| compound | space group | case | functional | remark | result | measured |
|---|---|---|---|---|---|---|
| Cu5Al | P-62m | (10-10) slab, thickness t = 15.3 Å | HSE06 | - | computed bandgap 0.0 eV | - |
| UAsS | I4/mmm | (100) slab, thickness t = 3.8 Å | PBEsol | - | computed bandgap 0.0 eV | bulk UAsS (P4/nmm): band gap = 0 eV (a metal, no gap) |
| cubic perovskite BaNbO3 | Pm-3m | Nb-site Mo (MoNb), substituted fraction x = 1/8 | vdW-DF | doubtful | spin polarization near EF -14.38 %; net spin magnetization integrated over the cell 0.775 μ_B | - |
| ordered Zr1.5Ti0.5Ni2InSb | C2 | - | HSE06 | - | computed bandgap 0.6 eV | - |
| Mg2Ag3In | P-3m1 | - | vdW-DF-cx | - | near-Fermi-level density of states (DOS, window half-width ≈ 0.2 eV) 0.235 states/eV per atom | - |
| Zr4SnC2As | P-6m2 | - | BEEF-vdW | - | near-Fermi-level density of states (DOS, window half-width ≈ 0.4 eV) 0.376 states/eV per atom | - |
| ordered In0.5Ga0.25Al0.25Te | C2 | (100) slab, thickness t = 7.0 Å | WC | - | electron affinity (EA) 3.8 eV | - |
| Hf2Nb3TiC6 | C2/m | - | PET-OMat-S (machine-learned potential) | - | volume 12 Å³/atom | - |
| Mn2CoGe | F-43m | Mg substituting for Co, 1 in 8 | MACE-MPA-0 (machine-learned potential) | - | energy of substitution 1.4 eV | - |
| MnCoGe | Pnma | (001) surface, 14.0 Å film | HSE06 | - | computed bandgap 0.0 eV | - |
| BaPdS2 | - | (110) film, about 11 Å thick | HSEsol | - | computed minimum direct band gap 1.486 eV | - |
| Ba4FeCuO4F4 | Cmmm | - | N12 | - | near-Fermi-level density of states (DOS, window half-width ≈ 0.4 eV) 0.167 states/eV per atom; largest single-site spin moment (m_max) 2.709 μ_B | - |
| Zr4GeC2S | P-6m2 | - | r2SCAN | - | formation energy from the elements -1.3 eV atom⁻¹ | - |
| CaB2N4H16 | C2/m | B-site Si (SiB), substituted fraction x = 1/6 | LDA | - | net spin magnetization integrated over the cell 1 μ_B; largest single-site spin moment (m_max) 0.075 μ_B | - |
| In2AlAsSb2 | I-4m2 | (100) surface, 6.6 Å film | r²SCAN+rVV10 | - | electron affinity (EA) 4.6 eV | - |
| C15 TaV2 | - | Ta-site Mg (Mg_Ta), substituted fraction x = 1/8 | TM | - | near-Fermi-level density of states (DOS, window half-width ≈ 0.4 eV) 1.201 states/eV per atom | - |
| RbCeSe2 | R-3m | (11-20) slab, thickness t = 4.3 Å | PBEsol | - | IP 2.9 eV | - |
| Ta4Nb2C5 | C2/m | (110) slab, thickness t = 4.5 Å | HSE06 | - | computed bandgap 0.0 eV | - |
| Zr2PdH2 | I4/mmm | - | LDA | - | near-Fermi-level density of states (DOS, window half-width ≈ 0.2 eV) 0.681 states/eV per atom | - |
| Ti4Pd | I4/mmm | Ta substituting for Ti (next to 1 Pd and 13 Ti), 1 in 20 | r2SCAN | - | unit-cell parameter a 3.124 Å; c lattice constant 16.87 Å; mean dopant–neighbour distance over the 14 closest atoms 3.010 Å; relative variation of the volume per atom -0.054 % | - |
| CuAu-type NbIr | - | Nb-site Sc (ScNb), substituted fraction x = 1/16 | PBEsol | - | near-Fermi-level density of states (DOS, window half-width ≈ 0.4 eV) 0.833 states/eV per atom | - |
| Sb4P3Se | Pm | - | HSE06 | doubtful: it relaxed to a cell whose proportions differ from the given one's by over 8% | volume 24 Å³/atom | - |
| NiGe | P4/nmm | Ni-site Pt (PtNi), substituted fraction x = 1/16 | r2SCAN | - | energy of substitution -0.2 eV | - |
| Be2Zn2TeS3 | Cm | - | BEEF-vdW | - | volume 19 Å³/atom | - |
| Pb2SnSSe2 | P-3m1 | (11-20) surface, 8.5 Å film | r2SCAN | - | avg. NN distance rNN 2.748 Å; slab thickness between the outermost nuclei 6.625 Å; shortest interatomic distance d_min 2.740 Å | - |
| Fe2Al | I41/amd | (001) surface, 22.3 Å film | HSE06 | doubtful | electron work function 4.5 eV | - |
| Ca4Au2Ge | R-3m | - | MACE-MPA-0 (machine-learned potential) | - | formation energy from the elements -0.7 eV atom⁻¹ | - |
| SrBi2O4 | C2/m | Sr-site K (KSr), substituted fraction x = 1/4 | rev-vdW-DF2 | - | net spin magnetization integrated over the cell 0.999 μ_B; largest single-site spin moment (m_max) 0.230 μ_B | - |
| Cd2HgTe3 | Cm | Ga substituting for Hg (site 1 of 2), 1 in 6 | HLE17 | - | computed max. energy gap near EF 0.624 eV; computed energy separation between the highest filled and lowest empty states 0.000 eV | - |
| Ba2CaFeO6 | Fm-3m | neutral Ba vacancy (VBa), 30 atoms per supercell | HSE06 | - | net spin magnetization integrated over the cell 14 μ_B; largest single-site spin moment (m_max) 2.670 μ_B | - |
| Ti4BiSb3 | R3 | - | PET-MAD-S 1.6 (machine-learned potential) | - | volume 20 Å³/atom | - |
| Yb3Co | Pnma | (100) slab, thickness t = 3.6 Å | r²SCAN+SOC | 4f moments left out | net spin moment 0.3 μB/atom | - |